Computed values

When tetragonal mercurous fluoride (I4/mmm) is calculated with B3LYP, the volume is 21.0 Å³/atom. Experimentally, it has a volume of 18.25 Å³/atom (diffraction).

When cubic Laves phase HfCo2 is calculated with HSEsol, the volume is 14.3 Å³/atom. Experimentally, it has a volume of 13.68 Å³/atom (diffraction).

When Nb2CAs MAX phase is calculated with r²SCAN+D4 (remark: without LO-TO splitting), the highest zone-center phonon frequency is 604 cm-1.

When orthorhombic LaGaO3 (Pnma) is calculated with r²SCAN0, the volume is 11.6 Å³/atom. In experiments on LaGaO3 (Pnma), the volume is 11.74 Å³/atom (diffraction).

We ran r²SCAN+rVV10 on α-copper gallium oxide and found that its calculated least direct gap is 2.22 eV. In the lab, CuGaO2 (Pna21) shows an optical gap of 1.47 eV (at an unstated temperature, by diffuse reflectance, on a powder).

We ran revPBE on cubic uranium dioxide (Fm-3m) and found that its volume is 13.5 Å³/atom. As measured, it has a volume of 13.63 Å³/atom (diffraction).

We ran revPBE on FeSb2O4 (P42/mbc) (remark: without LO-TO splitting) and found that its highest zone-center phonon frequency is 669 cm-1. Measurements on it find a highest zone-centre phonon of 709 cm⁻¹ (polarised Raman).

We ran r²SCAN0 on tetragonal terbium tetraboride (P4/mbm) and found that its isotropic shear modulus is 158 GPa, its isotropic Young's modulus is 371 GPa, its isotropic Poisson's ratio is 0.177, its elastic constant C11 is 488 GPa, its elastic constant C12 is 73.4 GPa and its elastic constant C13 is 32.0 GPa.

We ran LAK on orthorhombic erbium monosilicide (Cmcm) and found that its lattice constant a is 4.250 Å, its lattice constant b is 10.456 Å and its lattice constant c is 3.803 Å. Measurements on ErSi (Cmcm) find a = 4.19, b = 10.35, c = 3.78 Å (diffraction, on the paper's own axes).

When monoclinic Mg7Si4O14(OH)2 (C2) is calculated with revTPSS, the bulk modulus is 140 GPa. Measurements on Mg1.75SiH0.5O4 (alloy, hydrous wadsleyite, Imma) find a bulk modulus of 153 GPa (single crystal, isothermal, K' fixed at 4, high-pressure X-ray diffraction).

When defect chalcopyrite ZnGa2Se4 (I-4) is calculated with HSEsol, the volume is 23.5 Å³/atom.

When monoclinic manganese metasilicate (P2_1/c) is calculated with optB86b-vdW, the elastic constant C33 is 234 GPa, the elastic constant C44 is 53.2 GPa and the elastic constant C66 is 41.2 GPa.

We ran r²SCAN+D4 on sinoite (disilicon dinitride oxide) and found that its elastic constant C33 is 337 GPa, its elastic constant C44 is 145 GPa and its elastic constant C66 is 79.0 GPa.

When rhodochrosite (manganese carbonate) is calculated with LAK, the calculated least direct gap is 3.83 eV.

We ran rev-vdW-DF2 on orthorhombic lanthanum tritelluride (Cmcm) and found that its volume is 32.1 Å³/atom.

We ran r²SCANh on Zn2In2S5 (R3m) and found that its calculated least direct gap is 0.81 eV. Experiment gives it a band gap of 2.62 eV (IIIa, 300 K, direct, E perpendicular to c, reflection).

We ran PBEsol on M'-YTaO4 (P2/c) and found that its formation energy is -3.35 eV/atom. Experiment gives YTaO4 (P2/c) a formation enthalpy of -3.571 eV/atom (M' monoclinic, powder, 298 K, oxide melt solution calorimetry with literature oxide enthalpies).

We ran BLYP on CeN (Fm-3m) and found that its lattice constant a is 5.147 Å. When CeN (Fm-3m) is measured, a = 5.02 Å (NaCl type).

We ran CAM-B3LYP on orthorhombic antimony selenoiodide (Pnma) (on the r2SCAN+rVV10 structure) and found that its calculated least direct gap is 4.45 eV.

We ran r²SCAN+D3 on DyFeO3 orthoferrite and found that its lattice constant a is 5.588 Å, its lattice constant b is 7.563 Å and its lattice constant c is 5.241 Å. When it is measured, a = 5.596, b = 7.629, c = 5.301 Å (293 K, diffraction, on the paper's own axes).

We ran vdW-DF2 on monoclinic Ca5(BO3)3F (Cm) and found that its formation energy is -3.34 eV/atom.

When α-ferric oxide is calculated with vdW-DF2, the calculated band gap is 0.55 eV. In experiments on it, the band gap is 2.2 eV (hematite, direct).

When AlB2-type tantalum diboride (P6/mmm) is calculated with r²SCANh, the bulk modulus is 325 GPa. Measurements on it find a bulk modulus of 336.3 GPa (AlB2-type hexagonal, powder, equation of state from high-pressure X-ray diffraction).

We ran HSEsol on monoclinic BaAl4Se7 (Pc) and found that its formation energy is -1.27 eV/atom.

We ran r²SCANh on filled skutterudite CeRu4P12 and found that its spin moment of Ce is 0.87 μB.

We ran revPBE+D3 on K2Cd(CN)4 (Fd-3m) and found that its volume is 25.2 Å³/atom. In experiments on it, the volume is 24.06 Å³/atom (diffraction).

When rhombohedral boron subphosphide (R-3m) is calculated with r²SCAN0, the calculated band gap is 4.04 eV. As measured, B6P (R-3m) has a band gap of 3.3 eV (300 K, indirect).

When tetragonal Ti2Ag (I4/mmm) is calculated with PET-MAD (a learned potential that was trained on r²SCAN), at its own relaxed structure and not DFT's, the formation energy is -0.05 eV/atom. As measured, it has a formation enthalpy of -6.901 kJ/mol (powder, direct synthesis calorimetry).

We ran revTPSS on rhombohedral manganese phosphorus triselenide (R-3) (remark: it relaxed far from the starting structure; in its own antiferromagnetic order) and found that its net magnetic moment is 0.00 μB/atom.

We ran HSEsol on pyrite cobalt disulfide and found that its spin moment of Co is 1.03 μB. When CoS2 (Pa-3) is measured, the ordered moment is 0.85 μB (for Co, neutron diffraction).

When trigonal cesium nitrate (P3_1) is calculated with revPBE (remark: it relaxed far from the starting structure), the lattice constant a is 11.953 Å and the lattice constant c is 8.030 Å. As measured, CsNO3 (P31) has a = 10.902, c = 7.74 Å (diffraction).

When zinc-blende InAs (F-43m) (on the r2SCAN+rVV10 structure) is calculated with evGW0, the calculated band gap is 0.38 eV. In the lab, InAs (F-43m) shows a band gap of 0.36 eV (zincblende, 298 K).